| formula | symmetry | case | functional | remark | result | expt. |
|---|---|---|---|---|---|---|
| lithium permanganate | #63 | - | HSE | - | lattice constant a 5.478 Å; lattice constant b 8.391 Å; lattice constant c 6.543 Å | a = 5.514, b = 8.398, c = 6.359 Å (diffraction, on the paper's own axes) |
| InSb₂Se | #160 | ultrathin sheet, 1 ML | r2SCAN+D3(BJ) | - | cleavage energy 0.46 J/m2 | - |
| magnesium metasilicate post-perovskite | - | lead-on-silicon substitution, 1/6 substitution | GGA-PBEsol | doubtful | substitution energy 7.52 eV | - |
| A15 Mo3Ge | Pm-3n | In substituting for Mo, 1 in 24 | SG4 | - | density of states within about 0.4 eV of the Fermi level 0.542 states/eV per atom | - |
| PtNi₄Cu₄ | #139 | - | r2SCAN-L | - | calculated band gap 0.00 eV | - |
| ZrGe | Cmcm | - | r²SCAN | - | volume 18.8 Å³/atom | - |
| Hf₂Ta₅MoC₆ | #1 | neutral hafnium-site vacancy (site 1 of 2), 28-atom supercell, elemental reference states | HSE | doubtful: it includes the strain energy of another functional's geometry | formation energy 4.91 eV | - |
| Ga₄Al₂PAs₅ | #146 | germanium-on-phosphorus substitution, 1/4 substitution | r²SCAN | - | calculated widest gap near the Fermi level 1.210 eV; calculated gap between filled and empty levels 0.000 eV | - |
| IrPtGe | F-43m | - | DFT-LDA | - | density of states within about 0.4 eV of the Fermi level 0.333 states/eV per atom | - |
| (0001)-oriented VCo₂Ni surface | #166 | slab thickness = 12.0 Å | r²SCAN | doubtful | work function 5.06 eV | - |
| Ir₄W₄PO₁₉ | #8 | - | vdW-DF3-opt2 | - | density of states within about 0.4 eV of the Fermi level 0.295 states/eV per atom | - |
| potassium tetrafluorobromate | #140 | sodium-on-potassium substitution, 1/4 substitution | DFT-LDA | - | calculated widest gap near the Fermi level 3.078 eV; calculated gap between filled and empty levels 3.078 eV | - |
| NaCl-type cerium antimonide | - | - | PET-OMat-S (machine-learned potential) | - | volume 33.6 Å³/atom | - |
| ZrAgZn₂ | #225 | - | GGA-PBEsol | - | volume 16.2 Å³/atom | - |
| (001)-oriented CaIn₂Ir₄Sn₄ surface | #121 | slab thickness = 9.6 Å | HSE | doubtful | density of states within about 0.2 eV of the Fermi level 0.377 states/eV per atom | - |
| Hf₂Ni₉Sn | #123 | neutral nickel-site vacancy (site 1 of 4), supercell size: 48 atoms | r²SCAN | - | mean outward shift of the defect site's first shell of neighbours 0.000 Å; largest shift of a host atom 0.073 Å | - |
| Ti₂WAl | #225 | niobium-on-titanium substitution, 1/16 substitution | GGA-PBEsol | - | density of states within about 0.4 eV of the Fermi level 0.664 states/eV per atom | - |
| Cs4RhO4 | I4/m | (100) surface, 4.3 Å film | HSE | not the ground state | electron affinity 1.17 eV | - |
| CdGeTeO₆ | #149 | nitrogen-on-oxygen substitution, 1/18 substitution | PBEsol+D3(BJ) | doubtful: it includes the strain energy of another functional's geometry | substitution energy 4.50 eV | - |
| PdPtNi₂Ge₂ | #11 | - | GGA-PBEsol | - | density of states within about 0.4 eV of the Fermi level 0.246 states/eV per atom | - |
| Cs5Na3Te8 | Cm | - | GGA-PBEsol | - | density 4.554 g/cm³; mean distance to the nearest neighbour 3.266 Å; lattice constant a 13.17 Å; lattice constant b 9.831 Å; lattice constant c 9.883 Å; β of the conventional cell 90.01 ° | - |
| WMnFe₄ | #216 | neutral tungsten-site vacancy, 24-atom supercell, elemental reference states | r²SCAN | - | formation energy 3.72 eV | - |
| Hf₂MoO₆ | #12 | vanadium-on-hafnium substitution, 12.5% V doping | r²SCAN | doubtful | largest spin moment on one atom 1.663 μB | - |
| MgLa2IrRh2Ga4 | I212121 | - | PET-OMAD-S (machine-learned potential) | - | volume 19.1 Å³/atom | - |